DFT results

[PBE] geikielite (MgTiO3): formation energy from the elements = -3.0 eV atom⁻¹; vs lab value: formation enthalpy -1573 kJ/mol (geikielite, rhombohedral, 298 K)
[LAK] CaTi2O4-type MgCr2O4: formation energy from the elements = -2.6 eV atom⁻¹; vs lab value: MgCr2O4 (Fd-3m): formation enthalpy -426.3 kcal/mol (298 K)
[rVV10] Co3O4 (Fd-3m): volume per atom = 10 A^3/atom; vs lab value: volume 9.43 Å³/atom (296 K, diffraction)
[r2SCAN+rVV10] LuNiC2 (Amm2): cohesion energy = 6.67 eV atom⁻¹